First-principles data

Crystal & Space group & System & Theory & Remark & Result & expt. \\
\hline
GaAlAsSb & Pm & neutral Al-on-As antisite (site 1 of 4), 32-atom cell, from the pure elements & DFT (PBE) & doubtful: it includes the strain energy of another functional's geometry & formation enthalpy 2.6 eV & - \\
moissanite-6H (CSi) & - & neutral antisite C on the Si sublattice ($\mathrm{C_{Si}}$) (site 2 of 3), 48-atom cell, C-rich & MACE-MPA-0+D3(BJ) (machine-learned potential) & - & formation enthalpy 3.5 eV & - \\
K5Ca2P3 & I4/mmm & - & MACE-MPA-0+D3(BJ) (machine-learned potential) & - & heat of formation -0.6 eV/atom & - \\
C49 Si$_{2}$Ti & - & - & r2SCAN meta-GGA & - & heat of formation -0.6 eV/atom & Si2Ti (orthorhombic, Fddd): formation enthalpy = -42.9 kcal/mol, or -0.62 eV/atom \\
Cd$_{2}$O$_{6}$SnTi & R3 & - & MACE-MPA-0+D3(BJ) (machine-learned potential) & - & heat of formation -2.0 eV/atom & - \\
SSeZn$_{2}$ & P3m1 & (11$\bar{2}$0) surface, 3.9 Å film & HSE06@PBE & - & computed direct gap E$_{g}$,dir 4.024 eV & - \\
rutile-type F$_{2}$Mg & - & F-site O ($\mathrm{O_{F}}$), under +1.5% of biaxial strain in the (001) plane, 1 in 16 & PBE0@PBE & - & computed electronic gap between occupied and empty levels 5.121 eV; total magnetic moment per cell 1 μB; max. atomic spin moment m$_{s}$ 0.515 μB & - \\
BiGe$_{2}$SbSeTe$_{4}$ & Cm & - & DFT (PBEsol) & - & mean atomic volume 30 A^3/atom & - \\
KNiS2 & C2/c & (001) surface, 5.1 Å film & DFT (PBE) & - & computed band-gap energy 0.0 eV & - \\
NTaTi & Cmmm & (100) surface, 7.0 Å film & DFT (PBEsol) & - & E$_{vac}$ − E$_{F}$ 3.0 eV & - \\
Br$_{2}$ClCsPb & P4/mmm & - & PET-OMAD-S (machine-learned potential) & - & bulk modulus B$_{0}$ 22 GPa & - \\
AlB$_{2}$N$_{3}$ & Imm2 & (100) surface, 4.1 Å film & PET-OMAD-S+D3(BJ) (machine-learned potential) & - & E$_{surf}$ 2.6 J m-2 & - \\
ScAlSb2 & R3m & Zr substituting for Sc, 1 in 7 & HSE06 hybrid DFT & - & computed largest eigenvalue gap in the neighborhood of the Fermi level 0.922 eV; computed electronic gap between occupied and empty levels 0.166 eV; max. atomic spin moment m$_{s}$ 0.279 μB & - \\
FeMnSSe & R3m & (11$\bar{2}$0) surface, 5.2 Å film & r2SCAN meta-GGA & - & magnetic moment per atom 1.6 μ_B/atom & - \\
BiSbSeTe$_{2}$ & P1 & neutral antisite Sb on the Bi sublattice ($\mathrm{Sb_{Bi}}$) (next to 2 Se and 4 Te), 30-atom cell & HSE06 hybrid DFT & - & computed largest eigenvalue gap in the neighborhood of the Fermi level 0.602 eV; computed electronic gap between occupied and empty levels 0.602 eV & - \\
CoGe$_{4}$Ni$_{6}$PdSi$_{4}$ & Cm & - & rSCAN & doubtful: it includes the strain energy of another functional's geometry & energy of mixing ΔE$_{mix}$ (reference states: PdNi$_{3}$Ge$_{2}$Si$_{2}$ and CoNi$_{3}$Ge$_{2}$Si$_{2}$, both in space group Pm) 3.715 meV atom⁻¹ & - \\
Mg2ZnO3 & Immm & - & r2SCAN+rVV10 & - & heat of formation -2.5 eV/atom & - \\
InS & Pnnm & As substituting for S, 12.5% As & DFT (PBE) & doubtful: the moment doesn't fit the electron count, so bands are partly filled on this k-mesh & total magnetic moment per cell 0.687 μB; max. atomic spin moment m$_{s}$ 0.148 μB & - \\
CuInO$_{2}$ & R3m & (11$\bar{2}$0) surface, 5.1 Å film & DFT (PBEsol) & - & mean nearest-neighbor separation 1.979 Å; height difference between the highest and lowest nuclei in the film 3.603 Å; smallest interatomic separation 1.871 Å & - \\
Cl$_{6}$K$_{2}$Te & Fm$\bar{3}$m & - & revPBE+D3 & - & mean atomic volume 29 A^3/atom & volume = 28.96 Å³/atom (diffraction) \\
Fe$_{2}$O$_{6}$PbTi & R3 & neutral antisite Ti on the Fe sublattice ($\mathrm{Ti_{Fe}}$) (site 2 of 2), 40-atom cell & DFT (PBEsol) & doubtful: the moment doesn't fit the electron count, so bands are partly filled on this k-mesh & total magnetic moment per cell 4.827 μB; max. atomic spin moment m$_{s}$ 3.627 μB & - \\
CHfNZr & R$\bar{3}$m & neutral antisite Hf on the Zr sublattice ($\mathrm{Hf_{Zr}}$), 32-atom cell, from the pure elements & DFT (PBEsol) & - & formation enthalpy -0.1 eV & - \\
InGaNAs & P3m1 & (11-20) surface, 3.8 Å film & DFT-LDA & - & ionization potential (IP) 5.5 eV & - \\
CaMnSi & P4/nmm & (100) surface, 7.9 Å film & MACE-MPA-0 (machine-learned potential) & - & E$_{surf}$ 1.1 J m-2 & - \\
CrB-type GeY & - & (110) surface, 12.0 Å film & DFT (PBE) & - & E$_{vac}$ − E$_{F}$ 2.5 eV & - \\
AlGaInO$_{6}$Sc & R3 & - & r2SCAN meta-GGA & doubtful: it includes the strain energy of another functional's geometry & energy of mixing ΔE$_{mix}$ (reference states: InGa$_{2}$AlO$_{6}$ and InSc$_{2}$AlO$_{6}$, both in space group R3) 2.284 meV atom⁻¹ & - \\
Nb3SnS8 & Imm2 & neutral Nb vacancy (site 2 of 2), 24-atom cell & DFT (PBE) & doubtful & density of states within about 0.4 eV of the Fermi energy 0.458 states/eV per atom & - \\
AlInN$_{2}$ & Pna2$_{1}$ & - & r2SCAN meta-GGA & - & computed direct gap E$_{g}$,dir 2.070 eV & Al0.5In0.5N (alloy, wurtzite, P63mc): optical gap = 2.56 eV (film, sputtered on sapphire, degenerate n-type 10^20-10^21 cm-3, Burstein-Moss shifted) \\
NbBi & I41md & (110) surface, 4.1 Å film & WC & - & E$_{vac}$ − E$_{F}$ 4.4 eV & - \\
Al$_{4}$AsGaP$_{4}$ & R3m & (11$\bar{2}$0) surface, 7.8 Å film & AM05 & - & conduction band minimum below the vacuum level 4.1 eV & - \\
Ga4AlAs5 & I-4 & neutral Li interstitial, 30-atom cell, from the pure elements & PET-OMAD-S (machine-learned potential) & - & formation enthalpy -0.6 eV & - \\
Al$_{3}$Ga$_{2}$ & C2/m & Ga-site Zn ($\mathrm{Zn_{Ga}}$), 1 in 16 & r2SCAN meta-GGA & doubtful & density of states within about 0.4 eV of the Fermi energy 0.344 states/eV per atom & - \\